Simulation summary

With PET-OMAD-S (machine-learned potential), we obtain for AgCuSn (I4/mmm) an average volume per atom of 17.7 Å³ per atom.
With PBE+U, we obtain for Cu₂FeF₅ (C2/c) an average volume per atom of 12.7 Å³ per atom.
With SevenNet-l3i5 (machine-learned potential), we obtain for Ba₂BiNbO₆ (P4/mmm) an average volume per atom of 16.4 Å³ per atom.
Calculations on titanium aluminide (TiAl) (P-6m2) with r²SCAN yield an average volume per atom of 16.5 Å³ per atom.
With CHGNet 0.3.0+D3(BJ) (machine-learned potential), we obtain for stannic oxide (SnO₂) (P6₃mc) (+4.5% (0001) biaxial strain) an average volume per atom of 13.2 Å³ per atom. As measured, unstrained SnO2 (P42/mnm) has a volume of 11.91 Å³/atom (diffraction).
With r²SCAN, we obtain for NaYAsBr (R3m) (at 8 GPa) an average volume per atom of 22.9 Å³ per atom.
With PBEsol, we obtain for KScTi₂O₆ (I-42m) an average volume per atom of 10.9 Å³ per atom.
With PET-OMat-S+D3(BJ) (machine-learned potential), we obtain for ordered Sn₀.₁₂₅Si₀.₈₇₅C (R3m) (+1% (0001) biaxial strain) an average volume per atom of 11.1 Å³ per atom.
With PBE, we obtain for AuAlZr₂O₆ (Pmm2) (at p = 5 GPa) an average volume per atom of 13.1 Å³ per atom.
With LDA, we obtain for In2Ge2O7 (Fd-3m) (+1% biaxial strain in the (001) plane) an average volume per atom of 10.4 Å³ per atom. In experiments on unstrained In2Ge2O7 (C2/m), the volume is 12.54 Å³/atom (diffraction).
With MACE-MPA-0 (machine-learned potential), we obtain for anatase-type zirconium dioxide (uniaxially strained by -0.75% along [001]) an average volume per atom of 14.9 Å³ per atom. In experiments on unstrained ZrO2 (P21/c), the volume is 11.73 Å³/atom (298 K, diffraction).
With MACE-MPA-0 (machine-learned potential), we obtain for TaSbS₅ (I4mm) an average volume per atom of 35.5 Å³ per atom.
Calculations on HfTiVN₃ (P3m1) (-1.6% (10-10) biaxial strain) with r²SCAN yield an average volume per atom of 9.8 Å³ per atom.
Calculations on SnWO₅ (Amm2) with r²SCAN yield an average volume per atom of 13.9 Å³ per atom.
With SevenNet-l3i5 (machine-learned potential), we obtain for ordered In₀.₅Ga₀.₅AlO₃ (Cm) (-1.5% (100) biaxial strain) an average volume per atom of 11.0 Å³ per atom.
Calculations on Zr₃S₅Se (P3m1) with PET-OMAD-S+D3(BJ) (machine-learned potential) yield an average volume per atom of 20.8 Å³ per atom.
Calculations on LaIn3 (Pm-3m) with PBE+D3 yield an average volume per atom of 26.6 Å³ per atom.
Calculations on BaMnGe (P4/nmm) (-2.4% (001) biaxial strain) with PBE yield an average volume per atom of 29.2 Å³ per atom. When unstrained BaMnGe (P4/nmm) is measured, the volume is 26.93 Å³/atom (diffraction).
With LDA, we obtain for WTaSe3Te (P3m1) (-0.8% uniaxial strain along [11-20]) an average volume per atom of 21.1 Å³ per atom.
Calculations on lead iron tantalate (Pb₂FeTaO₆) (Fm-3m) with r²SCAN yield an average volume per atom of 12.8 Å³ per atom.
Calculations on CoNi₃Si₈ (Cmmm) (uniaxially strained by +0.8% along [010]) with GFN1-xTB (tight binding) yield an average volume per atom of 14.5 Å³ per atom.
With PBEsol, we obtain for AgCuSn₂ (Pmma) an average volume per atom of 20.4 Å³ per atom.
Calculations on ordered Zr₀.₂₅Ti₀.₇₅O₂ (P-4m2) (at p = 16 GPa) with SevenNet-0 (machine-learned potential) yield an average volume per atom of 11.5 Å³ per atom.
Calculations on Sr₂CuO₄ (I4/mmm) (uniaxially strained by -1.5% along [001]) with vdW-DF yield an average volume per atom of 14.0 Å³ per atom.